First-principles data

rev-vdW-DF2 gives orthorhombic Pt2Pd2Zn in Immm, no. 71 an average DOS within approximately ±0.2 eV of the Fermi level of 1.050 states/eV per atom.
In the lab, ZnO (P63mc) shows a band gap of 3.35 eV (300 K). PBE0@PBE predicts that rock-salt ZnO in Fm-3m has a theoretical energy band gap of 3.41 eV.
r2SCAN+SOC gives gamma-TaNO ((100)-plane biaxial strain: -2.4%) an E(ε) − E(0) of 17.89 meV atom⁻¹ and a mean biaxial stress (tension positive) of -8.833 GPa.
MACE-MPA-0 (machine-learned potential) gives orthorhombic K2AuBr3Cl in Amm2, no. 38 a formation energy per atom of -1.27 eV atom⁻¹.
HSE gives trigonal In2Au2Pd in P-3m1, no. 164 (remark: doubtful: it includes the strain energy of another functional's geometry) a formation energy per atom of -0.30 eV atom⁻¹.
HSE gives rhombohedral MnHfBr6 in R-3, no. 148 a theoretical energy band gap of 3.79 eV.
GGA-PBEsol gives cubic FrCsKLaI6 in F-43m, no. 216 a mean high-frequency relative permittivity of 3.301, an orientationally averaged refractive index in the long-wavelength limit of 1.817 and an optical anisotropy Δn (n_e − n_o) of 0.000.
HISS gives orthorhombic Ca2RhNiZn in Imm2, no. 44 (at 6 gigapascals) a volume of 18.3 Å3/atom.
optB88-vdW gives tetragonal CaWO4 (uniaxial [001] strain of -1%) an E(ε) − E(0) of 0.456 meV atom⁻¹ and an applied uniaxial stress (σ > 0 for tension) of -1.111 GPa.
In the lab, MgS (B1, Fm-3m) at ambient pressure shows a refractive index of 2.271 (at 589 nm). HSE06+BSE gives tetragonal MgS in P42/mnm, no. 136 (at 6 gigapascals) a n at 589 nm including e–h interaction of 2.541.
HSE predicts that orthorhombic RuPtO4 in Cmmm, no. 65 ((001)-plane biaxial strain: +1.2%) has a volume of 10.6 Å3/atom.
GGA-PBEsol gives monoclinic HfSi2O6 in Cm, no. 8 a bulk modulus B_0 of 191 GPa.
HSE predicts that Rh2In3 in P-3m1 (remark: without LO-TO splitting) has a highest Γ-point phonon frequency of 196 cm⁻¹.
PBEsol+DMFT gives tetragonal LuCoSi in P4/nmm, no. 129 a largest long-lived d-shell local moment in the paramagnetic state of 0.137 Bohr magnetons, a largest instantaneous d-shell magnetic moment of 1.382 Bohr magnetons and a quasi-particle mass in units of the bare band mass of 1.134.
r²SCAN predicts that trigonal Pb3Sn3S4Se2 in P3m1, no. 156 (uniaxial [0001] strain of +1%) has a lowest zone-center optical phonon frequency (negative if imaginary) of 16.78 cm⁻¹.
When WIr (Pmma) is measured, the volume is 14.78 Å³/atom (diffraction). PET-OMAD-S (machine-learned potential) gives tetragonal WIr in P4/mmm, no. 123 a volume of 14.7 Å3/atom.